B20 CoSi (P213); DFT (PBE) (remark: without LO-TO splitting); top zone-centre optical mode 424 cm^-1 [observed: highest zone-centre phonon = 423.4 cm⁻¹ (B20 cubic, single crystal, 40 K, inelastic neutron scattering)]
wurtzite CuH, +2% biaxial strain in the (10-10) plane; DFT-LDA (remark: without LO-TO splitting); top zone-centre optical mode 1210 cm^-1
TeSe3 (P4/mmm), +1.6% uniaxial strain along [001], other dimensions held; DFT (PBEsol) (remark: without LO-TO splitting); top zone-centre optical mode 166 cm^-1
ordered AlP0.5Sb0.5 (P3m1, trigonal); CHGNet 0.3.0 (machine-learned potential) (remark: without LO-TO splitting); top zone-centre optical mode 361 cm^-1
ordered Ba0.5Sr0.5ZrO3 (Amm2, orthorhombic); DFT (PBEsol) (remark: without LO-TO splitting); top zone-centre optical mode 755 cm^-1
PtS2 (P-3m1, trigonal), -1.6% biaxial strain in the (0001) plane; GFN1-xTB (tight binding) (remark: without LO-TO splitting); top zone-centre optical mode 248 cm^-1 [observed: PtS2 (P-3m1): highest zone-centre phonon = 343 cm⁻¹ (film, Raman)]
In4B2P3Sb2As (Cm, monoclinic); PET-OMAD-S (machine-learned potential) (remark: without LO-TO splitting); top zone-centre optical mode 762 cm^-1
LuCu2Li (Fm-3m, cubic), on the lattice of LuCu2In; DFT (PBEsol) (remark: without LO-TO splitting); top zone-centre optical mode 324 cm^-1
Ga3PAs2 (Imm2, orthorhombic); DFT (PBE) (remark: without LO-TO splitting); top zone-centre optical mode 351 cm^-1
L12 Fe3Al (Pm-3m, cubic); EAM (force field) (remark: without LO-TO splitting); top zone-centre optical mode 281 cm^-1
Ag2Cd (I4/mmm, tetragonal), +1.5% biaxial strain in the (001) plane; DFT (PBEsol) (remark: without LO-TO splitting); top zone-centre optical mode 138 cm^-1
ZrSiC2 (R3m, rhombohedral), +2.25% uniaxial strain along [0001]; DFT (PBEsol) (remark: without LO-TO splitting); top zone-centre optical mode 733 cm^-1